{"compound": "TaNa₃Se₄", "space_group": "I-42m", "system": "at 3 GPa", "method": "WC", "calculated E_g (direct) [eV]": 2.513}
{"compound": "ZrHfS₃Se", "space_group": "Pm", "method": "HSE06+D3", "calculated E_g (direct) [eV]": 1.719}
{"compound": "AlY₂ScO₆", "space_group": "C2/m", "method": "r²SCAN", "calculated E_g (direct) [eV]": 4.843}
{"compound": "CdPt3O6", "space_group": "Cmmm", "method": "r²SCAN", "calculated E_g (direct) [eV]": 0.370}
{"compound": "Bi₄Te₃S₃", "space_group": "Pmn2₁", "method": "DD-r2SCANH", "calculated E_g (direct) [eV]": 1.262, "measured": "Bi2Te1.5S1.5 (alloy, R-3m): band gap = 0.2 eV (ARPES at 10-80 K)"}
{"compound": "Ca3AsF3", "space_group": "P21/m", "method": "RS-DDH", "calculated E_g (direct) [eV]": 2.127}
{"compound": "rhombohedral LAO", "system": "+1.2% uniaxial strain along [1-100]", "method": "rMGGAC", "calculated E_g (direct) [eV]": 4.293, "measured": "unstrained LaAlO3 (perovskite, R-3c): band gap = 5.6 eV"}
{"compound": "zinc-blende aluminum arsenide", "system": "+3% uniaxial strain along [110]", "method": "RS-DDH", "calculated E_g (direct) [eV]": 2.537, "measured": "unstrained AlAs (zincblende, F-43m): smallest direct gap = 3.03 eV (300 K, excitonic gap, high impurity content, photoluminescence)"}
{"compound": "Ag₂RbFrTe₂", "space_group": "P-3m1", "system": "+3.38% shear strain between [11-20] and [1-100]", "method": "HSE06", "calculated E_g (direct) [eV]": 1.115, "strain energy E_s [meV/atom]": 2.298, "τ_shear [GPa]": 0.583}
{"compound": "MgZnTe2", "space_group": "P-4m2", "system": "-2.4% uniaxial strain along [001]", "method": "GGA-PBEsol", "calculated E_g (direct) [eV]": 1.483}
{"compound": "Zn₃HgCdS₅", "space_group": "Imm2", "system": "on the lattice of CdHgZn3Se5", "method": "DD-RSH-CAM", "calculated E_g (direct) [eV]": 2.108}
{"compound": "B-Ta2O5", "space_group": "C2/c", "system": "at 9 GPa", "method": "HSE06", "calculated E_g (direct) [eV]": 5.069, "measured": "Ta2O5 (Amm2) at ambient pressure: band gap = 4.0 eV (powder, diffuse reflectance)"}